Compound, Symmetry, Case, Theory, Result, expt.
WMoC, I-4m2, -, PBEsol, lattice parameter along the a axis 4.273 Å; unit-cell edge length c 7.990 Å; theoretical density 13.29 g/cm^3; average distance from each atom to its closest neighbor 2.070 Å; minimum first-shell distance around W 2.054 Å; longest W bond length in the first coordination shell 2.137 Å, -
STeTi, -, two-dimensional crystal, PBEsol, lattice parameter along the a axis 3.520 Å; average distance from each atom to its closest neighbor 2.510 Å; thickness between the outermost atoms 3.124 Å; minimum first-shell distance around Te 2.778 Å; longest Te bond length in the first coordination shell 2.778 Å, -
MgZn2O3, Cm, +2% biaxial strain in the (010) plane, PBE, lattice parameter along the a axis 12.18 Å; cell parameter along the b axis 3.236 Å; unit-cell edge length c 7.900 Å; theoretical density 4.469 g/cm^3; average distance from each atom to its closest neighbor 2.007 Å; minimum first-shell distance around O 1.989 Å, -
Rb2PtF6, P-3m1, -, PBE, lattice parameter along the a axis 6.092 Å; unit-cell edge length c 4.990 Å; theoretical density 4.971 g/cm^3; average distance from each atom to its closest neighbor 2.213 Å; minimum first-shell distance around Rb 3.068 Å; longest Rb bond length in the first coordination shell 3.116 Å, "a = 5.954, c = 4.805 Å (298 K, powder X-ray diffraction)"
YV₄Mn₃O₁₂ (yttrium vanadium manganese oxide), "C2/m, No. 12", -, PBE+U, lattice parameter along the a axis 10.60 Å; cell parameter along the b axis 7.664 Å; unit-cell edge length c 7.507 Å; β angle of the conventional unit cell 134.8 degrees, -
ordered Ga₀.₅Al₀.₅P, "R3m, No. 160", R3m atomic arrangement with 50% mixed pairs, PBE, lattice parameter along the a axis 3.894 Å; unit-cell edge length c 76.26 Å; theoretical density 3.157 g/cm^3; average distance from each atom to its closest neighbor 2.382 Å, -
InGaO3, R-3, +1.6% biaxial strain in the (0001) plane, PBEsol, lattice parameter along the a axis 5.326 Å; unit-cell edge length c 13.92 Å; theoretical density 6.775 g/cm^3; average distance from each atom to its closest neighbor 2.005 Å; minimum first-shell distance around O 1.975 Å; longest O bond length in the first coordination shell 2.285 Å, -
GeHfO₈Si₂, "I4̄m2, No. 119", +2% (110) biaxial strain, PBEsol, lattice parameter along the a axis 6.353 Å; unit-cell edge length c 6.114 Å; theoretical density 5.863 g/cm^3; average distance from each atom to its closest neighbor 1.707 Å; minimum first-shell distance around O 1.628 Å; longest O bond length in the first coordination shell 1.663 Å, -